Computed values

| Formula | Symmetry | Case | Theory | Remark | Result | lab value |
|---|---|---|---|---|---|---|
| ZrTiO4 | P-4m2 | - | PBEsol | doubtful | hole mass (harmonic mean over directions) 1.548 m_e | - |
| GaAlSb2 | P3m1, No. 156 | +0.75% uniaxial strain along [11-20] | PBEsol | - | calculated smallest direct gap 0.223 eV | - |
| ScYAl2O6 | R32 | at 6 GPa | LDA | - | calculated band gap 4.04 eV | - |
| InB5N6 | P-62m, No. 189 | at 4 GPa | PET-OMAD-S+D3(BJ) (machine-learned potential) | - | volume 9.2 Å³ per atom | - |
| ScBiAl2O6 | R32, No. 155 | - | PBE | - | hole mass (harmonic mean over directions) 1.332 m_e | - |
| Ge4AlInN2 | P-6m2, No. 187 | - | r2SCAN | - | density 5.444 g/cm³; mean distance to the nearest neighbour 2.364 Å; lattice constant a 3.034 Å; lattice constant c 17.61 Å; mean distance from the Ge site to its 3 nearest neighbours 2.332 Å | - |
| ZrTiSiGe | Pmmm, No. 47 | - | PW91 | doubtful: it includes the strain energy of another functional's geometry | formation energy -0.48 eV per atom | - |
| VS2 | - | sheet | PBE | - | ionization potential 6.05 eV | - |
| rock salt CrN | Fm-3m, No. 225 | - | SCAN | not the ground state; doubtful | volume 9.2 Å³ per atom | volume = 8.92 Å³/atom (diffraction) |
| InAlPSb | Pmm2, No. 25 | - | HSE06 | - | calculated band gap 0.74 eV | - |
| Ge4HfSnO8 | P2/m, No. 10 | - | PBE | - | calculated band gap 1.53 eV | - |
| WTi4C5 | R-3m | -2.25% biaxial strain in the (0001) plane | LAK | - | density of states within about 0.2 eV of the Fermi level 0.176 states/eV per atom; energy relative to the unstrained cell 21.14 meV/atom; mean in-plane stress, positive in tension -15.13 GPa | - |